First-principles data

Experiment gives ZnGeN2 (Pna21) a volume of 11.40 Å³/atom (diffraction). When orthorhombic ZnGeN₂ (Pna2₁) is calculated with GGA-PBEsol, the V/N is 11.3 Å^3/atom. We ran GGA-PBE on In4Sn (C2/m) and found that its V/N is 27.1 Å^3/atom. When Nb₂Cd₃Sb₃P (R3m) is calculated with r²SCAN, the V/N is 26.9 Å^3/atom. In the lab, NiZn (P4/mmm) shows a volume of 12.19 Å³/atom (diffraction). When beta1-NiZn (P4/mmm) is calculated with SevenNet-0 (machine-learned potential), the V/N is 12.1 Å^3/atom. We ran GGA-PBE on ordered Mg₃Sb₁.₅As₀.₅ (Cm) and found that its V/N is 25.4 Å^3/atom. We ran MACE-MPA-0 (machine-learned potential) on Hg₃Zn₂CdS₃Se₃ (P31m) and found that its V/N is 26.4 Å^3/atom. We ran PET-OMAD-S (machine-learned potential) on TiIrSi₂ (P2₁/m) and found that its V/N is 13.9 Å^3/atom. In experiments on InS (Pnnm), the volume is 23.29 Å³/atom (diffraction). When InS (R3m) is calculated with MACE-MPA-0+D3(BJ) (machine-learned potential), the V/N is 27.0 Å^3/atom. We ran PBE+D3(BJ) on Hf₂N₂ClBr (R3m) and found that its V/N is 17.5 Å^3/atom. When HfSnO₄ (Cmmm) is calculated with GGA-PBEsol, the V/N is 12.3 Å^3/atom. We ran GGA-PBEsol on Pb₆SSe₂Te₃ (C2/m) and found that its V/N is 30.2 Å^3/atom. We ran r2SCAN+D3(BJ)-ATM on Pt₂Ge (I4/mmm) and found that its V/N is 16.5 Å^3/atom.